Computed values

crystal, symmetry, theory, remark, formation energy [eV per atom], measured
ferroelectric lithium metatantalate, -, LDA, doubtful: it includes the strain energy of another functional's geometry, -3.0, "formation enthalpy -2.935 eV/atom (rhombohedral, powder, 298 K, oxide melt solution calorimetry with thermochemical cycle)"
IrPdSi₂, "Pmn2₁, #31", SevenNet-0 (machine-learned potential), doubtful: it relaxed to a cell whose proportions differ from the given one's by over 8%, -0.6, -
Co₂GeSi, "P2₁, #4", PET-OMat-S (machine-learned potential), -, -0.4, -
PtP₂SnSe₆, "C2, #5", LDA, doubtful: it includes the strain energy of another functional's geometry, -0.1, -